DFT results

GGA-PBEsol gives PtTe2 (P-3m1) a cell volume per atom of 24 Å³/atom. Experimentally, it has a volume of 24.43 Å³/atom (diffraction).

GGA-PBE predicts that cubic perovskite potassium magnesium trifluoride has a cell volume per atom of 13 Å³/atom. Measurements on KMgF3 (Pm-3m) find a volume of 12.67 Å³/atom (diffraction).

MACE-MPA-0 (machine-learned potential) gives Al5InP3As3 (Cm, monoclinic) a cell volume per atom of 23 Å³/atom.

PET-OMAD-S+D3(BJ) (machine-learned potential) gives Mg6P3Br2Cl (R32, rhombohedral) a cell volume per atom of 23 Å³/atom.

GGA-PBEsol predicts that Hf2TaC3 (C2/m, monoclinic) has a cell volume per atom of 12 Å³/atom.

r²SCAN predicts that monoclinic ZrO2 (P21/c) has a cell volume per atom of 12 Å³/atom. As measured, it has a volume of 11.70 Å³/atom (diffraction).

SevenNet-l3i5 (machine-learned potential) predicts that Li2AlGa2As (P3m1, trigonal) has a cell volume per atom of 18 Å³/atom.

r²SCAN predicts that SnSi2Ge3 (Imm2, orthorhombic) has a cell volume per atom of 23 Å³/atom.